Compound & Symmetry & Case & Theory & Remark & Result & observed \\
\hline
CuAlPBr & R3m & freestanding sheet, 4 monolayers & rev-vdW-DF2 & - & density of states within about 0.2 eV of the Fermi level 0.459 states/eV per atom & - \\
2H-molybdenum disulphide & - & Sc replacing Mo (Sc(Mo)), substitution level 1/8 & PBE+D3(BJ) & - & substitution energy 0.7 eV & - \\
SnSiGe2 & P3m1 & - & optB88-vdW & - & computed band gap 0.0 eV & - \\
hafnia(100) surface & Pca21 & slab thickness = 7.8 Å & r2SCAN & doubtful: it includes the strain energy of another functional's geometry & surface energy 1.5 J/m2 & - \\
In3Al2P3As2(11-20) surface & R3m & slab thickness = 6.2 Å & MACE-MPA-0 (machine-learned potential) & - & surface energy 0.6 J/m2 & - \\
W2MoSi6 (tungsten molybdenum silicide) & Immm & - & PBE & - & lattice constant a 3.226 Å; lattice constant b 7.869 Å; lattice constant c 9.679 Å & - \\
vacancy-ordered double perovskite Cs2SnBr6 & Fm-3m & neutral Cs vacancy, 36-atom cell & PBEsol & doubtful & net spin moment of the cell 0.960 μB & - \\
Zr2S3Se & P3m1 & Sb replacing S (Sb(S)) (site 1 of 3), substitution level 1/12 & PBE & doubtful & net spin moment of the cell 0.437 μB; largest spin moment on one atom 0.205 μB & - \\
SiGe3O8 & P3 & - & AM05 & - & mean electron effective mass 0.52 m_e & - \\
TaNbN2 (tantalum niobium nitride) & P-6m2 & Hf replacing Nb (Hf(Nb)), substitution level 1/9 & PBE & - & lattice constant a 2.962 Å; lattice constant c 5.785 Å; mean distance from the doped site to its 6 nearest neighbours 2.265 Å; change in volume per atom 0.469 % & - \\
rutile germania(100) surface & P42/mnm & slab thickness = 11.1 Å & HSE06@PBE & - & computed band gap 3.7 eV & bulk GeO2 (rutile, P42/mnm): band gap = 4.6 eV (single crystal, spectroscopic ellipsometry) \\
RbCuTe (rubidium copper telluride) & P4/nmm & (100) facet, slab thickness = 9.4 Å & PBE & - & ionization energy 2.9 eV & - \\